Calculated properties

HSE gives the LiBGeO4(100) surface (space group I-4) (film 11.3 angstroms in thickness) an E_vac − E_CBM of 3.11 eV. HSE06@PBE gives the Al2PSb(010) surface (space group Cm) (film 4.1 angstroms in thickness) a computed E_g (direct) of 2.529 eV. r²SCAN predicts that the (101) surface of TiSb2 (space group I4/mcm) (6.5 Å film) (remark: doubtful: it includes the strain energy of another functional's geometry) has a surface energy per unit area of 0.92 J/m2. PBE+D3(BJ) predicts that a 2D form of ScSbSe2Te (space group R3m) (2-layer) has a mean nearest-neighbour distance of 2.764 angstrom, a thickness t measured between outermost atomic centres of 16.41 angstrom and a mean interlayer distance of 9.620 angstrom. r2SCAN+rVV10 predicts that the (001) surface of η-AuSn4 (space group Ccce) (13.1 Å film) has an E_vac − E_F of 4.41 eV. GGA-PBEsol predicts that C at the N position in strontium nitride iodide (space group R-3m) (1 out of 7) has a unit-cell parameter a of 3.995 angstrom, a length of lattice vector c of 23.04 angstrom, an average nearest-neighbor distance at the 6-coordinate dopant site of 2.726 angstrom and a ΔV_atom/V_atom of 1.383 %. GGA-PBE predicts that Bi at the Ge position in BeGeAs2 (space group R3m) (1 out of 7) has a unit-cell parameter a of 3.901 angstrom, a length of lattice vector c of 19.12 angstrom, an average nearest-neighbor distance at the 4-coordinate dopant site of 2.763 angstrom and a ΔV_atom/V_atom of 2.878 %. HSE06@PBE gives a 2D form of 2H-tungsten(IV) telluride (2-layer) an E_vac − E_VBM of 4.77 eV. LAK predicts that Nb substituting for Zr in ZrTiN2 (space group P3m1) (1 in 9) (remark: doubtful: it includes the strain energy of another functional's geometry) has a substitution energy of 1.31 eV. GGA-PBEsol predicts that vanadium at the Sn position in strontium tin oxide (space group R-3) (1 out of 6) has a computed maximum bandgap in the neighbourhood of the Fermi energy of 1.914 eV and a computed gap between the highest occupied and lowest unoccupied levels of 0.229 eV. Experiment gives undoped SrSnO3 (Pnma) a band gap of 4.1 eV. PBE0@PBE predicts that Ta at the Nb position in N-phase sodium metaniobate (1 out of 8) has a computed maximum bandgap in the neighbourhood of the Fermi energy of 5.315 eV and a computed gap between the highest occupied and lowest unoccupied levels of 5.315 eV. In experiments on undoped NaNbO3 (Pbcm), the band gap is 3.4 eV (approximate typical value). HSE predicts that the zinc-blende aluminum monophosphide(110) surface (space group F-43m) (film 9.6 angstroms in thickness) has a computed E_g (direct) of 1.996 eV. As measured, bulk AlP (F-43m) has a smallest direct gap of 3.62 eV (experimental value from Madelung's handbook). DFT-LDA predicts that Se substituting for As in CdGePAs (space group R3m) (1 in 7) has a density of states N(E) averaged over approximately E_F ± 0.4 eV of 0.345 states/eV per atom. PET-MAD-S 1.6+D3(BJ) (machine-learned potential) gives Br at the S position (site 1 of 2) in Ga2SeS (space group P3m1) (1 out of 8) a substitution energy of 1.00 eV. GGA-PBEsol predicts that beta-cobalt monoaluminide (remark: doubtful) has a density of states N(E) averaged over approximately E_F ± 0.4 eV of 0.447 states/eV per atom. RPBE+D3 predicts that the (010) surface of In2AlPAs2 (space group Cm) (6.3 Å film) has a computed band gap of 0.67 eV. PBEsol+D3(BJ) predicts that a sheet of InGaSSe (space group R3m) (1 layer) has a computed E_g (direct) of 1.312 eV. GGA-PBEsol gives a neutral W vacancy in RbW2O6 (space group Fm-3m) (36-atom cell, from the pure elements) a ΔE_f of 12.69 eV. r²SCAN gives the In4GaAs2Bi3(100) surface (space group I-4m2) (film 6.9 angstroms in thickness) a surface energy per unit area of 0.40 J/m2. HSE06@PBE gives the ZnMgF4(100) surface (space group Cmmm) (film 6.7 angstroms in thickness) a computed band gap of 6.65 eV. r²SCAN gives Ge at the P position (site 3 of 7) in Al4Ga4P7As (space group P3m1) (doped with 14.3% germanium) (remark: doubtful) a net spin magnetisation per cell of 0.324 μ_B and a maximum site-projected spin moment of 0.068 μ_B. PW91 predicts that In at the Si position (site 1 of 2) in NbTaSi2C4 (space group P3m1) (1 out of 8) (remark: doubtful: it includes the strain energy of another functional's geometry) has a substitution energy of 1.80 eV. GGA-PBE gives the (110) surface of CrAu4 (space group I4/m) (13.9 Å film) an E_vac − E_F of 4.91 eV. GGA-PBEsol gives HfSiS (space group P4/nmm) a cell volume per atom of 16.2 Å3/atom. When it is measured, the volume is 16.52 Å³/atom (diffraction).